{"compound": "molybdenum diarsenide (MoAs2)", "space_group": "No. 12", "system": "-1.6% biaxial strain in the (001) plane", "method": "PBEsol", "lowest ω_opt(Γ) (< 0 if imaginary) [cm-1]": 140.0}
{"compound": "RhCuTe4", "space_group": "P2/m", "system": "-1.6% uniaxial strain along [100]", "method": "r2SCAN", "volume per atom [Å3/atom]": 25}
{"compound": "AuSr2O2Br", "space_group": "No. 166", "method": "SevenNet-l3i5 (machine-learned potential)", "formation energy from the elements [eV/atom]": -2.1}
{"compound": "Cd3Ga2", "space_group": "P-3m1", "method": "MS-B86bl", "volume per atom [Å3/atom]": 22}
{"compound": "Al3GaN2P2", "space_group": "No. 156", "method": "PET-OMat-S (machine-learned potential)", "lowest ω_opt(Γ) (< 0 if imaginary) [cm-1]": 76.85}
{"compound": "GaAlCu4S6", "space_group": "No. 8", "system": "-1.2% biaxial strain in the (001) plane", "method": "PBEsol", "remark": "without LO-TO splitting", "ω_max(Γ) [cm-1]": 450}
{"compound": "NiCoIrTa", "space_group": "No. 119", "method": "HSE06", "volume per atom [Å3/atom]": 14}
{"compound": "Al5PtTi", "space_group": "No. 123", "method": "MS2", "near-Fermi-level density of states (DOS, window half-width ≈ 0.2 eV) [states/eV per atom]": 0.453}
{"compound": "Au3In2As5", "space_group": "No. 160", "system": "on the lattice of In2Au3Sb5", "method": "HSE06", "near-Fermi-level density of states (DOS, window half-width ≈ 0.2 eV) [states/eV per atom]": 0.565}
{"compound": "rhombohedral elemental bismuth", "space_group": "No. 166", "system": "+3% uniaxial strain along [1-100]", "method": "BEEF-vdW", "volume per atom [Å3/atom]": 39, "lab value": "unstrained Bi (R-3m): volume = 35.07 Å³/atom (78 K, diffraction)"}
{"compound": "Ag2LaSrSb2", "space_group": "No. 164", "method": "vdW-DF-cx", "near-Fermi-level density of states (DOS, window half-width ≈ 0.2 eV) [states/eV per atom]": 0.379}
{"compound": "B3 zinc monoxide", "system": "-1.2% uniaxial strain along [001]", "method": "PBEsol0", "lowest ω_opt(Γ) (< 0 if imaginary) [cm-1]": 403.0}
{"compound": "Cu2MgSiTe4", "space_group": "No. 121", "method": "PET-OMat-S (machine-learned potential)", "lowest ω_opt(Γ) (< 0 if imaginary) [cm-1]": 46.68}
{"compound": "defect chalcopyrite zinc aluminum telluride", "system": "on the lattice of CdAl2Te4", "method": "PBEsol", "electron effective mass m* [m0]": 0.17}
{"compound": "Ti4Cr", "space_group": "I4/m", "system": "+1.5% biaxial strain in the (001) plane", "method": "HSE06", "near-Fermi-level density of states (DOS, window half-width ≈ 0.2 eV) [states/eV per atom]": 0.671, "E_strained − E_unstrained [meV atom⁻¹]": 5.441, "average in-plane stress (σ_xx + σ_yy)/2 (tensile > 0) [GPa]": 3.727}
{"compound": "NbTi3CN3", "space_group": "No. 160", "method": "PBEsol", "remark": "without LO-TO splitting", "ω_max(Γ) [cm-1]": 671}